Computed values

A (11-20)-oriented surface of In4NAs3 (R3m, rhombohedral) (6.1 Å slab) was studied in r2SCAN meta-GGA, where its electron affinity equals 4.38 eV. Within PBE+D3(BJ), a freestanding sheet of HfSn3Se8 (P-3m1, trigonal) (2-layer slab) is found to have an electron affinity of 5.68 eV. Within DFT-LDA, a freestanding sheet of alpha-GeS (1 monolayer) is found to have an electron affinity of 3.81 eV. Experimentally, GeS (Pnma) has an electron affinity of 4.11 eV (photoemission ionisation energy minus band gap). Within DFT-LDA, the (100) surface of YSc2InN4 (I-4m2) (4.6 Å film) is found to have an electron affinity of 2.64 eV.